Computed values

Stillinger-Weber (force field) gives CdZnTe2 [R3m, #160] a minimum optical phonon frequency ω_min at the Γ point (imaginary modes negative) of 54.03 cm^-1.
PBEsol predicts that MnTe [P6_3/mmc, #194] (biaxial ε_∥ = +1.5%, (11-20) plane) has an ε_zz (z normal to the (11-20) plane) of -0.926 %.
r2SCAN+rVV10 predicts that Ge2InSbTe5 [P3m1, #156] (-0.8% uniaxial deformation along [1-100]) has a mean strain normal to the load axis of 0.298 %.
PBE gives MoAl2 [Fm-3m, #225] (remark: doubtful) a magnetization M of 0.38 μB per atom.
PET-OMat-S (machine-learned potential) predicts that In2Ga2PAs3 [Pm, #6] has a formation enthalpy of -0.27 eV atom⁻¹.
PBE gives SnSi4 [C2/m, #12] a density of states within about 0.2 eV of the Fermi energy of 0.201 states/eV per atom.
PET-OMat-S (machine-learned potential) predicts that HfZr2TiO8 [C222, #21] (+0.8% uniaxial deformation along [001]) (remark: without LO-TO splitting) has a highest optical phonon frequency at Γ of 788 cm^-1.
PBE predicts that Cd4HgS5 [I-4m2] (+1.5% shear strain between [100] and [001]) has an electron effective mass of 0.09 mₑ.
r2SCAN predicts that TaWC [P3m1] has a C13 of 194.5 GPa, a C33 of 554.0 GPa, a C44 of 161.5 GPa, a Poisson's ratio (Voigt–Reuss–Hill average) of 0.258, a longitudinal sound velocity v_l (polycrystalline) of 5.774 km s⁻¹ and a S-wave velocity of the polycrystalline material of 3.297 km s⁻¹.
PBE gives Na3LiS4 [P-3m1] (+2.4% biaxial strain in the (0001) plane) an electron effective mass of 0.81 mₑ.
When YTaO4 (M' monoclinic, P2/c) is measured, the formation enthalpy is -2067 kJ/mol (powder, 298 K, oxide melt solution calorimetry with literature oxide enthalpies). r2SCAN gives YTaO4 [P-4m2] a formation enthalpy of -3.33 eV atom⁻¹.
WC gives CoNiGeSi [P4mm, #99] a Fermi-surface average of v_F of 3.455 10⁵ m/s.
PBE gives NaCl-type GaAs a density of states within about 0.2 eV of the Fermi energy of 0.550 states/eV per atom and a Fermi-surface average of v_F of 9.529 10⁵ m/s.
GFN1-xTB (tight binding) predicts that SnGe3 [P6_3mc, #186] has a V/N of 26.2 Å^3/atom.
PET-OMat-S (machine-learned potential) gives an ultrathin sheet of MoS2 (+3% uniaxial strain along the shortest lattice vector) a minimum optical phonon frequency ω_min at the Γ point (imaginary modes negative) of 271.6 cm^-1.
MACE-MPA-0 (machine-learned potential) predicts that Fe3Co6InAl2 [Immm, #71] (biaxial ε_∥ = -3.6%, (001) plane) has a strain energy per atom of 45.49 meV atom⁻¹ and a mean biaxial stress (tension positive) of -18.10 GPa.